Computed values

[LDA] TiTa₃Al₂C₂ (P3m1, No. 156): electronic density of states near the Fermi level (within about 0.4 eV) = 0.332 states/eV per atom
[LDA] Sc₃BTl (Pm3̄m, No. 221): atomic volume = 19 Å³ per atom; vs experimental value: volume = 18.47 Å³/atom (diffraction)
[PBE+D3(BJ)] WMoTe₄ (Cm, No. 8), 2D slab, 2 layers: cleaving energy = 0.6 J m-2
[r2SCAN] ZrTiPt₂Si₄ (Pm, No. 6), Au substituting for Pt (site 1 of 2), 12.5% Au: cell length a = 4.788 angstrom, b lattice parameter = 3.622 angstrom, unit cell dimension c = 7.337 angstrom, average distance from the dopant site to its 6 nearest neighbors = 2.738 angstrom, lattice volume change on a per-atom basis = 1.025 %
[WC] HfZr2N3 (P-3m1), Pb substituting for Zr, 1 in 8: electronic density of states near the Fermi level (within about 0.4 eV) = 0.284 states/eV per atom
[PBE] α-cadmium sulphate (Pmn2₁, No. 31), (100) surface, 13.0 Å film: CBM depth below vacuum = 4.6 eV
[vdW-DF-cx] BiSbS₃, 2D slab: CBM depth below vacuum = 5.2 eV
[r2SCAN] Na₂Be₂O₃ (P2₁/c, No. 14), (001) surface, 12.3 Å film: ⟨dNN⟩ = 1.778 angstrom, slab thickness d between the centres of the outermost atoms = 11.44 angstrom, separation of the closest pair of atoms = 1.522 angstrom